[vdW-DF-cx] cubic Hg3Te2I2 [I2_13, #199]: energy of formation = -0.44 eV/atom
[DFT (PBEsol)] triclinic Ti5Ta [P-1, #2]: energy of formation = 0.06 eV/atom
[optB88-vdW] In5AlN6 [P3m1] (remark: doubtful: it includes the strain energy of another functional's geometry): energy of formation = -0.35 eV/atom
[DFT (PBEsol)] HfZrTa2Si2 [I4mm]: energy of formation = -0.73 eV/atom
[r2SCAN meta-GGA] tetragonal Zr4AgZn3 [P4/mmm, #123]: energy of formation = -0.24 eV/atom
[HSE06 hybrid DFT] cubic Al4AsBi3 [P-43m, #215]: energy of formation = -0.14 eV/atom
[HSE06 hybrid DFT] orthorhombic BaIr2B2 [Fddd, #70]: energy of formation = -0.60 eV/atom
[HSE06 hybrid DFT] tetragonal TiNbZr4Zn6 [I4/mmm, #139]: energy of formation = -0.20 eV/atom
[DFT-LDA] tetragonal SrAuGe3 [I4mm, #107]: energy of formation = -0.49 eV/atom
[PET-OMAD-S (machine-learned potential)] hexagonal CuPd [P-6m2, #187]: energy of formation = -0.08 eV/atom; vs observed: CuPd (Pm-3m): formation enthalpy = -25.3 kJ/mol
[r2SCAN+rVV10] tetragonal Cs2MgPbS4 [I-42m, #121]: energy of formation = -1.15 eV/atom
[DFT-LDA] cubic FeNi2Ge [Fm-3m, #225]: energy of formation = -0.15 eV/atom; vs observed: FeNi2Ge (alloy, Pm-3m): formation enthalpy = -103.2 kJ/mol (high-temperature direct reaction calorimetry)
[vdW-DF3-opt2] trigonal Cu2TiP2 [P-3m1, #164] (remark: doubtful: it includes the strain energy of another functional's geometry): energy of formation = -0.53 eV/atom
[DFT (PBEsol)] tetragonal In3P2N [I-4m2, #119]: energy of formation = -0.03 eV/atom
[HSE06 hybrid DFT] Heusler YPd2Sn: energy of formation = -1.07 eV/atom
[HSE06 hybrid DFT] Sr2BaCd [P4mm]: energy of formation = -0.15 eV/atom
[DFT (PBEsol)] orthorhombic LaAuIn2Si [Imm2, #44]: energy of formation = -0.43 eV/atom
[rMS-RPBEl] As2O2Te [I4/mmm]: energy of formation = -0.27 eV/atom
[HSE06 hybrid DFT] Ca2VO3 [Immm]: energy of formation = -2.80 eV/atom
[r2SCAN+D3(BJ)-ATM] SrMgAuSi2 [I-4m2]: energy of formation = -0.54 eV/atom
[r2SCAN meta-GGA] monoclinic lithium hafnate [C2/m, #12]: energy of formation = -2.97 eV/atom; vs observed: Li2HfO3 (monoclinic, C2/c): formation enthalpy = -1774 kJ/mol, or -3.0644 eV/atom (298 K)
[PET-OMat-S (machine-learned potential)] trigonal Sn3SSeTe [P3m1, #156]: energy of formation = -0.38 eV/atom
[r2SCAN meta-GGA] hexagonal Nb5In [P-62m, #189]: energy of formation = 0.19 eV/atom
[r2SCAN meta-GGA] V3CrSe8 [P-3m1] (remark: doubtful: it includes the strain energy of another functional's geometry): energy of formation = -0.78 eV/atom